First-principles data

When ordered Hf0.25Zr0.75S2 (Pmmm) is calculated with r2SCAN, the formation energy is -1.51 eV per atom.
When Cd1 S3 Se2 Zn4 (R3m) is calculated with r2SCAN, the hole mass (harmonic mean over directions) is 0.416 m_e.
When S1 Se6 Te1 Ti4 (P3m1) is calculated with r2SCAN, the density of states within about 0.4 eV of the Fermi level is 0.292 states/eV per atom.
We ran revPBE on hexagonal Sb2Te (P-3m1) (+0.5% biaxial strain in the (0001) plane) (remark: doubtful) and found that its density of states within about 0.2 eV of the Fermi level is 0.081 states/eV per atom.
We ran PBEsol on SrCaTi2O6 (I-42m) (+3% shear strain between [100] and [001]) and found that its mean distance to the nearest neighbour is 2.019 Å, its shortest distance from Ca to its first shell of neighbours is 2.430 Å and its longest distance from Ca to its first shell of neighbours is 2.971 Å.
When As1 Li1 O2 (P4mm) is calculated with PBE (remark: doubtful), the hole mass (harmonic mean over directions) is 1.119 m_e.
We ran PBEsol on CuHg3S4 (Pmm2) (+1% biaxial strain in the (010) plane) and found that its lattice constant a is 4.017 Å, its lattice constant b is 7.993 Å, its lattice constant c is 5.750 Å, its density is 7.137 g/cm³, its mean distance to the nearest neighbour is 2.400 Å and its shortest distance from S to its first shell of neighbours is 2.263 Å.
We ran PET-MAD-S 1.6 (machine-learned potential) on Al1 Li2 Tl1 (Fm-3m) and found that its shear modulus (Hill average) is 23.25 GPa, its Young's modulus (Hill average) is 57.30 GPa, its elastic constant C11 is 43.96 GPa, its elastic constant C12 is 31.49 GPa, its elastic constant C44 is 51.38 GPa and its Poisson's ratio (Hill average) is 0.232.
When Ge3Si3N8 (Cc) (+2.4% biaxial strain in the (001) plane) is calculated with LDA, the calculated smallest direct gap is 2.719 eV.
When Cd4 S2 Se1 Te1 (P4mm) is calculated with rev-vdW-DF2, the volume is 24.3 Å³ per atom.
When hcp Pt (+1.5% biaxial strain in the (0001) plane) is calculated with EAM (force field), the energy relative to the unstrained cell is 5.030 meV/atom and the mean in-plane stress, positive in tension is 3.717 GPa.
We ran LDA on Fe1 Rh1 (Cmmm) and found that its volume is 12.4 Å³ per atom. As measured, Fe1 Rh1 (Pm-3m) has a volume of 13.41 Å³/atom (diffraction).
We ran PET-OMat-S (machine-learned potential) on Pd2Ni2GeSi3 (Pm) and found that its volume is 14.0 Å³ per atom.
We ran r2SCAN on Mg2 Yb1 (P6_3/mmc) (on the lattice of CaMg2) and found that its density of states within about 0.4 eV of the Fermi level is 0.617 states/eV per atom.
When L11 NiCu is calculated with PBE, the volume is 11.3 Å³ per atom.
When Pd2 Si1 (P6_3/mmc) (at 16 GPa) is calculated with rSCAN, the density of states within about 0.2 eV of the Fermi level is 0.373 states/eV per atom.
When Co4 Li3 O8 Sb1 (C2/m) is calculated with PBE+U, the largest spin moment on one atom is 2.690 μB.
We ran EAM (force field) on Cu (+1% biaxial strain in the (001) plane) and found that its volume is 11.9 Å³ per atom. Experimentally, unstrained Cu (Fm-3m) has a volume of 11.81 Å³/atom (diffraction).
When In1 N4 Sc2 Y1 (P4/mmm) is calculated with SevenNet-0 (machine-learned potential), the lowest optical phonon at the zone centre (negative if imaginary) is 105.8 cm⁻¹.
We ran PBEsol on Ge3SiO8 (P2) (-2.25% biaxial strain in the (100) plane, other dimensions held) and found that its calculated band gap is 3.32 eV.
We ran r2SCAN on Mg5 O7 Zn2 (C2/m) (+1.5% uniaxial strain along [010]) and found that its lattice constant a is 9.419 Å, its lattice constant b is 4.284 Å, its lattice constant c is 6.645 Å, its density is 4.557 g/cm³, its mean distance to the nearest neighbour is 2.092 Å and its shortest distance from O to its first shell of neighbours is 2.085 Å.
When K1 La1 O6 Ti2 (Pmm2) is calculated with PBEsol (remark: doubtful: it includes the strain energy of another functional's geometry), the formation energy is -3.13 eV per atom.
When Ba2LaCo3O7 (Pmmm) is calculated with vdW-DF2, the formation energy is -2.39 eV per atom.
We ran rSCAN on TaNbC2 (C2/m) (on the lattice of TaNbN2) and found that its calculated band gap is 0.00 eV.